Calculated properties

1. face-centered cubic Co: optB88-vdW total magnetic moment per atom 1.63 μB/atom; vs measured: net moment = 1.75 μB/atom (extrapolated to 0 K, by extrapolation from cubic alloys)
2. Ni₂CoMn (Pmmm, orthorhombic), -3.6% [100] uniaxial strain: PBEsol total magnetic moment per atom 0.00 μB/atom
3. Co₂La₂O₃Se₂ (I4/mmm, tetragonal), collinear AFM, moments changing sign from one (101) plane to the next: HSE06 total magnetic moment per atom 0.00 μB/atom
4. ZnGeCrO₄ (Pnma, orthorhombic): r2SCAN total magnetic moment per atom 0.56 μB/atom
5. Al₃Fe₃Se₄O₄ (R3m, rhombohedral): PBEsol total magnetic moment per atom 0.65 μB/atom
6. Ni4Mn3Al (Im-3m): PBE total magnetic moment per atom 1.61 μB/atom
7. L10 FeNi: PBE total magnetic moment per atom 1.67 μB/atom; vs measured: Fe0.5Ni0.5 (alloy, Fm-3m): saturation moment per atom = 1.56 μB (single crystal, 300 K, disordered, volume magnetization)
8. MnAl2O4 spinel (Fd-3m), -2.4% biaxial strain in the (001) plane: PBEsol total magnetic moment per atom 0.00 μB/atom
9. V₂NiRb₃O₈ (P3̄m1, trigonal): r2SCAN total magnetic moment per atom 0.21 μB/atom
10. LaCeTe₆, free-standing 2D crystal: PBEsol total magnetic moment per atom 0.08 μB/atom
11. FeOF (Pmn21), -3.6% biaxial strain in the (001) plane, other dimensions held: PBEsol+U total magnetic moment per atom 0.00 μB/atom
12. V₄Fe₃SrO₁₂ (C2/m, monoclinic): PBE+U total magnetic moment per atom 0.20 μB/atom
13. ReTiW₂S₈ (P3m1, trigonal), -2% [112̄0] uniaxial strain: PBEsol total magnetic moment per atom 0.02 μB/atom
14. Co₂FeMn (P4mm, tetragonal), -1% [100] uniaxial strain: r2SCAN total magnetic moment per atom 2.24 μB/atom
15. AgCo₉ (Amm2, orthorhombic): PBE total magnetic moment per atom 1.48 μB/atom
16. BaCr2Mo2O11 (R-3m): PBE+U total magnetic moment per atom 0.00 μB/atom
17. V2SSe2 (P-3m1), at 0.5 GPa: PBE+D3(BJ) total magnetic moment per atom 0.80 μB/atom
18. NiFe₃B₂ (Fmm2, orthorhombic): LDA total magnetic moment per atom 0.84 μB/atom
19. rutile VO₂ (P4₂/mnm, tetragonal), collinear AFM, moments changing sign from one (101) plane to the next: PBEsol total magnetic moment per atom 0.00 μB/atom
20. low-temperature 4H-MnSrO₃: r2SCAN (remark: not the ground state) total magnetic moment per atom 0.60 μB/atom
21. NiPt₂Fe (P4/mmm, tetragonal): PBEsol total magnetic moment per atom 1.21 μB/atom
22. GdRh2 (Fd-3m): PBEsol total magnetic moment per atom 2.33 μB/atom; vs measured: saturation moment per atom = 2.343 μB (magnetisation in fields up to 50 kOe)
23. PtSnVSe₆ (P3m1, trigonal), +2% equibiaxial strain in (0001), other strain components zero: r2SCAN total magnetic moment per atom 0.14 μB/atom
24. Fe3Al (Fm-3m): WC total magnetic moment per atom 1.48 μB/atom; vs measured: saturation moment per atom = 1.3 μB
25. Sr2IrPdO6 (I4/m): PBE total magnetic moment per atom 0.25 μB/atom
26. WReSSe3 (P3m1), at 2 GPa: PBEsol total magnetic moment per atom 0.00 μB/atom
27. VTiNb₂O₈ (Pmmm, orthorhombic), under biaxial strain of +3% in the (001) plane: PBEsol total magnetic moment per atom 0.17 μB/atom
28. TaRuSr₂O₆ (P4/mmm, tetragonal), +0.75% [110] uniaxial strain: LDA total magnetic moment per atom 0.08 μB/atom
29. antiperovskite PdMn₃N: PBE (remark: not the ground state) total magnetic moment per atom 1.74 μB/atom
30. V2S3Se (P-3m1): PBE+D3(BJ) total magnetic moment per atom 0.27 μB/atom
31. Bi₄FeNb₁₀Sb (I422, tetragonal): PBE total magnetic moment per atom 0.16 μB/atom
32. SrCaZrRuO6 (Pmmm): PBEsol (remark: doubtful) total magnetic moment per atom 0.05 μB/atom